Calculated properties

compound; symmetry; case; functional; result; observed
NbTi3Se8; Pm-3m; at 4.5 GPa; PBEsol; "cell length a 6.174 angstrom; mass per unit volume 6.127 g/cm³; mean nearest-neighbour (NN) spacing 2.671 angstrom; ⟨d⟩ from the Ti site to its 8 NNs 2.671 angstrom"; -
WNbSe4; P-6m2; -; r2SCAN+rVV10; "cell length a 3.380 angstrom; cell length c 13.00 angstrom; mass per unit volume 7.652 g/cm³; mean nearest-neighbour (NN) spacing 2.564 angstrom; shortest Se nearest-neighbour distance 2.547 angstrom; longest Se bond length in the first coordination shell 2.582 angstrom"; -
ordered In0.5Ga0.5Te; P-6m2; +1.6% biaxial strain in the (0001) plane; PBE+D3(BJ); "cell length a 4.249 angstrom; cell length c 16.95 angstrom; mass per unit volume 5.509 g/cm³; mean nearest-neighbour (NN) spacing 2.701 angstrom; shortest Te nearest-neighbour distance 2.729 angstrom; longest Te bond length in the first coordination shell 2.840 angstrom"; -
Ga2In4P3As3; Cm; +2% uniaxial strain along [001]; r²SCAN; "cell length a 13.72 angstrom; length of lattice vector b 4.104 angstrom; cell length c 11.97 angstrom; mass per unit volume 5.020 g/cm³; mean nearest-neighbour (NN) spacing 2.467 angstrom; shortest P nearest-neighbour distance 2.368 angstrom"; -
ordered Hf0.5Ti0.5O2; Pmmn; -; PBEsol; "cell length a 3.447 angstrom; length of lattice vector b 3.487 angstrom; cell length c 10.22 angstrom; mass per unit volume 7.846 g/cm³; mean nearest-neighbour (NN) spacing 1.975 angstrom; shortest O nearest-neighbour distance 1.937 angstrom"; Hf0.5Ti0.5O2 (Pbcn): density = 7.21 g/cm³
WTaS3Se; -; 2D sheet, -2% uniaxial strain in its plane, at right angles to a shortest lattice vector; PBEsol; "cell length a 3.280 angstrom; length of lattice vector b 5.545 angstrom; mean nearest-neighbour (NN) spacing 2.430 angstrom; distance between the outermost atomic planes 3.287 angstrom; shortest W nearest-neighbour distance 2.391 angstrom; longest W bond length in the first coordination shell 2.530 angstrom"; -
ordered PbSe0.5Te0.5; R-3m; -1% biaxial strain in the (0001) plane; PBE; "cell length a 4.465 angstrom; cell length c 22.32 angstrom; mass per unit volume 8.026 g/cm³; mean nearest-neighbour (NN) spacing 3.146 angstrom; shortest Se nearest-neighbour distance 3.112 angstrom; longest Se bond length in the first coordination shell 3.112 angstrom"; -
orthorhombic NiGe; Pnma; +0.8% uniaxial strain along [100]; PBEsol; "cell length a 5.372 angstrom; length of lattice vector b 3.415 angstrom; cell length c 5.736 angstrom; mass per unit volume 8.290 g/cm³; mean nearest-neighbour (NN) spacing 2.328 angstrom; shortest Ge nearest-neighbour distance 2.328 angstrom"; NiGe (Pnma): a = 5.4, b = 3.45, c = 5.85 Å (powder, X-ray diffraction, on the paper's own axes)